[PBEsol+U] α-Ga2O3: volume = 10 A^3/atom [expt.: Ga2O3 (C2/m): volume 10.44 Å³/atom (273 K, diffraction)]
[PET-OMat-S (machine-learned potential)] monoclinic ZrO2: volume = 12 A^3/atom [expt.: volume 11.73 Å³/atom (298 K, diffraction)]
[SCAN] TiCrC [R3m]: volume = 11 A^3/atom
[PBE] HfVO4 [P21]: cell parameter a = 5.594 Å, lattice parameter b = 4.750 Å, c lattice constant = 5.632 Å, mass density = 7.108 g/cm³, mean distance to the closest neighbouring atom = 1.922 Å, β (conventional cell) = 113.6 degrees